First-principles data

Compound & Space group & Case & measured & Functional & Calculated band gap [eV] \\
\hline
GaS & R3̄m, No. 166 & -1.5% uniaxial strain along [0001] & GaS (3-layer polytype, R-3m): band gap 2.55 eV (film, room-temperature photoluminescence) & TPSSh & 2.2 \\
AlCu₂Ag & I4̄m2, No. 119 & - & - & r2SCAN+SOC & 0.0 \\